Calculated properties

* Sc3Zr3Ni2 intermetallic (Cm): DFT (r2SCAN) K_0 85 GPa
* K2Au3Te3 (potassium gold telluride) (Fdd2): DFT (r2SCAN) K_0 36 GPa
* SnPbCl2F4 (Cm): r²SCAN+rVV10 K_0 31 GPa
* rock salt MgSe (Fm-3m): DFT (r2SCAN) K_0 66 GPa; vs lab value: bulk modulus 62.8 GPa (powder, energy-dispersive X-ray diffraction under pressure)
* Be4N2S (Fd-3m): r²SCAN+rVV10 K_0 177 GPa
* Sc5MgCu4 intermetallic (P4/m): DFT (r2SCAN) K_0 82 GPa
* CaPd2As2 (calcium palladium arsenide) (Pccn): DFT (r2SCAN) K_0 97 GPa
* BeGa2O4 (beryllium gallium oxide) (Fd-3m): DFT (r2SCAN) K_0 210 GPa
* NiPt3 intermetallic (R-3m): DFT (r2SCAN) K_0 238 GPa
* Ba3Th3MoSb2 (barium thorium molybdenum antimonide) (P-62m): DFT (PBEsol) K_0 43 GPa
* 2H-MoS2: r²SCAN+rVV10 K_0 55 GPa; vs lab value: bulk modulus 53.4 GPa
* Pb3Hf2O10 (Pbcn): DFT (r2SCAN) K_0 152 GPa
* HgZn4BeTe6 (mercury zinc beryllium telluride) (C222): r²SCAN+rVV10 K_0 52 GPa
* Ti2Ni3Pd3 (P63/mmc): DFT (r2SCAN) K_0 203 GPa
* Zr6Sn2C5 (P-3m1): DFT (r2SCAN) K_0 168 GPa
* Sn2Mg2AsP3 (C2): r²SCAN+rVV10 K_0 62 GPa
* LiAlC (F-43m): DFT (r2SCAN) K_0 137 GPa
* SnAl3In4Zn2MgSbN12 (P1): r²SCAN+rVV10 K_0 160 GPa
* Co2PdPt2 intermetallic (Cmmm): DFT (r2SCAN) K_0 217 GPa
* Ni4Al3Ge (nickel aluminum germanide) (Im-3m): DFT (r2SCAN) K_0 179 GPa
* ScZr3C3 (P2/m): r²SCAN+rVV10 K_0 163 GPa
* corundum-type Ga2O3: DFT (r2SCAN) K_0 235 GPa; vs lab value: bulk modulus 220 GPa (powder, synchrotron X-ray diffraction in a diamond-anvil cell)
* CoNi4Al3 intermetallic (Cmmm): DFT (r2SCAN) K_0 179 GPa
* CuZr3S6 (copper zirconium sulfide) (P31m): DFT (r2SCAN) K_0 54 GPa
* AgAlF6 (R-3): r²SCAN+rVV10 K_0 55 GPa
* Nb2RhBa2TlO9 (P-3m1): DFT (r2SCAN) K_0 178 GPa
* CuGdGe24Si32P5H (P1): DFT (r2SCAN) K_0 81 GPa
* PdAl3F12 (P-1): DFT (r2SCAN) K_0 50 GPa
* ZrTa4S (zirconium tantalum sulfide) (P4/nmm): DFT (r2SCAN) K_0 123 GPa
* BeAg2SiS4 (I-4): DFT (r2SCAN) K_0 74 GPa
* 15R-SiC (R3m): DFT (r2SCAN) K_0 228 GPa; vs lab value: bulk modulus 224 GPa (15R, XRD)
* MoBe12 intermetallic (I4/mmm): DFT (r2SCAN) K_0 144 GPa